Zr₂Ti₆Ta (P6/mmm, no. 191); DFT (r2SCAN); volumetric mass density 6.41 g/cm3; energy above the convex hull of competing phases 68 meV per atom; cohesive energy Ec 5.20 eV/atom; density of states at the Fermi energy 1.08 per eV per atom
LiTiP2Se6 (C2); r²SCAN+rVV10; net magnetic moment μ 0.00 μ_B/atom
LaYGeBr₂ (R3m, no. 160); DFT (r2SCAN); volume 32.4 A^3/atom
TlGaSe2-type TlInS₂; DFT (r2SCAN); r2SCAN electronic dielectric constant 6.19 [experiment: electronic permittivity 6.55 (in the basal plane, 300 K, Wemple-DiDomenico fit to the visible and near-infrared index)]
BiIrBr (P3̄m1, no. 164); hybrid DFT (HSE06); calculated smallest direct band-gap energy Eg,dir 1.79 eV
YOs₂B₂ (Fddd, no. 70); DFT (PBE); heat of formation -0.46 eV/atom
FeVMoO₇ (P6₃, no. 173); r²SCAN+U; volumetric mass density 3.00 g/cm3; energy above the convex hull of competing phases 7 meV per atom
Rb₂Pd₃Te₄ (R3̄m, no. 166); DFT (r2SCAN); heat of formation -0.72 eV/atom
Co₂CrGa (Fm3̄m, no. 225); DFT (PBE); volume 11.7 A^3/atom [experiment: volume 12.23 Å³/atom (diffraction)]
Hf₃CoN (Cmcm, no. 63); r²SCAN+rVV10; volume 15.3 A^3/atom
AgCr₂O₄(SO₄)₂ (P1̄, no. 2); DFT (r2SCAN); largest local moment 1.73 μB; magnetization 0.05 T; unsigned degree of spin polarisation at EF 97 %; E(lowest non-FM order) − E(FM) 40 meV per magnetic atom
CaAs₂O₆ (P3̄1m, no. 162); DFT (PBE); heat of formation -1.74 eV/atom
Mg₂Ir₆B (Fm3̄m, no. 225); DFT (PBE); volumetric mass density 15.71 g/cm3; cohesive energy Ec 6.19 eV/atom; density of states at the Fermi energy 0.79 per eV per atom
LiGaB₂O₅ (P1̄, no. 2); DFT (r2SCAN); heat of formation -2.39 eV/atom
ordered W₀.₅Mo₀.₅NiSi (Cmc2₁, no. 36); DFT (r2SCAN); volume 12.1 A^3/atom
Ca₃Cu₃AsP₂ (P6₃/mmc, no. 194); r²SCAN+rVV10; heat of formation -0.97 eV/atom
Ag₂OsTaO₆ (P2₁/c, no. 14); DFT (r2SCAN); net magnetic moment μ 0.00 μ_B/atom
AlCr3S6 (Imm2); DFT (r2SCAN) (remark: the magnetic order is undecided); largest local moment 2.74 μB; magnetization 0.19 T; E(lowest non-FM order) − E(FM) -4 meV per magnetic atom
Zr₂OSe₃ (P3̄m1, no. 164); mBJ; calculated difference between the lowest direct gap and the fundamental band gap in mBJ 0.63 eV
ordered BaHf₀.₅Zr₀.₅O₃ (Fm3̄m, no. 225); hybrid DFT (HSE06); heat of formation -3.44 eV/atom
GeSiH2 (P213); DFT (r2SCAN); volumetric mass density 2.70 g/cm3; energy above the convex hull of competing phases 95 meV per atom; cohesive energy Ec 3.21 eV/atom
alpha-AgGaO2 (R-3m); hybrid DFT (HSE06); calculated smallest direct band-gap energy Eg,dir 3.47 eV [experiment: AgGaO2 (β, Pna21): band gap 2.1 eV]
LiLaMgSb₂ (P3m1, no. 156); DFT (r2SCAN); heat of formation -1.02 eV/atom
Tl₃BiSe₄ (I4̄3m, no. 217); r²SCAN+rVV10; heat of formation -0.27 eV/atom
Pt2InAl2 (P-3m1); DFT (r2SCAN); heat of formation -0.84 eV/atom
Li₃Ga₁₄ (R3m, no. 160); DFT (r2SCAN); volume 19.8 A^3/atom
CrTiSiO₅ (C2, no. 5); r²SCAN+U; heat of formation -2.89 eV/atom
NaInSe₂ (R3̄m, no. 166); r²SCANh; heat of formation -1.04 eV/atom
Ta₃N₄ (P2₁/m, no. 11); DFT (PBE); volumetric mass density 13.60 g/cm3; energy above the convex hull of competing phases -15 meV per atom; cohesive energy Ec 7.61 eV/atom; density of states at the Fermi energy 0.23 per eV per atom
K₂FeAs₂ (Ibam, no. 72), double counting: fixed, kelvin: 600; PBEsol+DMFT at 600 K with a fixed double counting, paramagnetic; DMFT gap in the paramagnetic phase 0.0 eV; maximum persistent local magnetic moment along one axis in the paramagnetic state (DMFT) 1.6 μB; largest DMFT instantaneous local moment m_inst along the spin quantisation axis 2.25 μB
PdTiCl₆ (C2, no. 5), no spin; r²SCAN+U+rVV10; heat of formation -1.27 eV/atom
Cu₂MgSiTe₄ (I4̄, no. 82); HSEsol; heat of formation -0.38 eV/atom